Compound & Symmetry & Case & Functional & Theoretical smallest direct gap [eV] & measured \\
\hline
Ga2TeSe & R3m & - & DFT-LDA & 0.256 & GaTe0.5Se0.5 (alloy, monoclinic, C2/m): band gap = 1.8 eV (nanostructure, photoluminescence) \\
ordered Sn$_{0.4}$Si$_{0.6}$ & Cm & ε$_{biax}$ = +2% in the (001) plane & DFT (r2SCAN) & 0.349 & - \\
ordered Zr$_{0.25}$Ti$_{0.75}$O$_{2}$ & P-4m2 & ε$_{biax}$ = -3.6% in the (110) plane & revPBE & 2.159 & - \\
HfPtS$_{4}$ & P2/m & - & DFT-LDA & 0.797 & - \\
cubic SrZrO$_{3}$ & Pm-3m & ε$_{biax}$ = +3% in the (111) plane & B3LYP & 5.146 & - \\
ordered RbBr$_{0.75}$Cl$_{0.25}$ & Im-3m & - & GW (G0W0@PBE) & 6.804 & - \\
ordered Mg$_{0.5}$Cd$_{0.5}$Br$_{2}$ & - & two-dimensional structure & PBE+D3 & 3.659 & - \\
ordered W$_{0.5}$Mo$_{0.5}$S$_{2}$ & P-6m2 & at 0.5 GPa & hybrid DFT (HSE06) & 2.031 & W0.5Mo0.5S2 (alloy, 2H, P63/mmc) at ambient pressure: smallest direct gap = 1.94 eV (80 K, reflectance spectroscopy) \\
ordered Sc$_{0.5}$Ga$_{0.5}$N & R-3m & same cell size and shape as ScInN$_{2}$ & AM05 & 1.806 & - \\
zinc-blende Si$_{0.5}$Ge$_{0.5}$ & F-43m & - & revTPSS & 1.785 & - \\
AgSbCl4 & C2/m & +3% biaxial strain in the (100) plane, other dimensions held & PBE0 & 3.461 & - \\
Li$_{4}$GeCO$_{6}$ & C2 & at 4 GPa & HSE06@PBE & 6.607 & - \\